Computed values

V2Fe4ZnSn (P4/mmm) by r²SCAN → calculated E_gap 0.00 eV
Sr2SnCl6 (Immm) by r²SCAN+rVV10 → volume per atom 27.6 Å³/atom
CaMn(BO3)2 (R-3) by r²SCAN+U → volume per atom 10.0 Å³/atom
NiNb3S6 (P6322) by r²SCAN → volume per atom 17.4 Å³/atom; vs observed: volume 17.12 Å³/atom (diffraction)
calcium manganese iridium oxide (CaMnIrO6) (Fdd2) by r²SCAN → mass per unit volume 5.76 g cm⁻³, energy relative to competing phases 30 meV/atom, crystal binding energy relative to isolated atoms 5.04 eV/atom
johannsenite (CaMnSi2O6) by r²SCAN+U+rVV10 → volume per atom 11.4 Å³/atom; vs observed: volume 11.48 Å³/atom (diffraction)
cesium copper uranium telluride (CsCuUTe3) (Cmcm) by r²SCAN+rVV10 → volume per atom 34.7 Å³/atom
intermetallic Ba3Mg3Bi4 (I-43d) by r²SCAN+rVV10 → heat of formation -0.72 eV/atom
Be18Al2SiC11 (P3m1) by r²SCAN → volume per atom 7.5 Å³/atom
CaAuSi (P-6m2) by r²SCAN → compression modulus 55 GPa
Ta2Ni2SiP (P21/m) by GGA-PBE → mass per unit volume 11.23 g cm⁻³, energy relative to competing phases -3 meV/atom, crystal binding energy relative to isolated atoms 6.38 eV/atom, DOS at E_F 0.48 per eV per atom
barium strontium iodide (Ba2SrI6) (P-62m) by HSE06 → calculated minimum direct band gap 3.65 eV
InPF6 (R-3m) by DD-r²SCANH with spin-orbit coupling → excess of the smallest direct bandgap over the fundamental bandgap at the DD-r2SCANH level 0.15 eV
AlHSe (Pnma) by r²SCAN+rVV10 → heat of formation -0.55 eV/atom
cesium lead tantalum oxide (CsPbTaO4) (Cm) by r²SCAN → heat of formation -2.33 eV/atom
intermetallic Ca2Cd3Zn (P63/mmc) by r²SCAN → heat of formation -0.33 eV/atom
barium lutetium oxide (Ba3Lu4O9) (R32) by r²SCAN → heat of formation -3.46 eV/atom
chromia (R-3c) by HSE06 → magnetization M 0.00 μB/atom
Co2TeSe3 (Pc) by r²SCAN → shear modulus 49 GPa, Young modulus 124 GPa
elpasolite Cs2NaLaI6 by GGA-PBE → mass per unit volume 3.91 g cm⁻³, energy relative to competing phases 9 meV/atom, crystal binding energy relative to isolated atoms 2.97 eV/atom; vs observed: Cs2NaLaI6 (elpasolite): density 4.2 g/cm³ (approximate value, Ce-doped)
potassium nickel oxide (KNi2O3) (R-3m) by r²SCAN+rVV10 → mass per unit volume 4.11 g cm⁻³, energy relative to competing phases 23 meV/atom, crystal binding energy relative to isolated atoms 4.52 eV/atom, DOS at E_F 0.56 per eV per atom
lanthanum magnesium iron oxide (La2MgFeO6) (C2/m) by r²SCAN+U → largest atom-resolved magnetic moment 3.31 μB, magnetisation μ_0M 0.00 T, energy change from FM to the most stable non-FM ordering -4 meV per magnetic atom
cobalt beryllium aluminum boride (Co4Be2AlB) (I4/mmm) by r²SCAN → magnetization M 0.00 μB/atom
rutile-type zinc fluoride by HSE06 → calculated E_gap 6.16 eV; vs observed: band gap 7.0 eV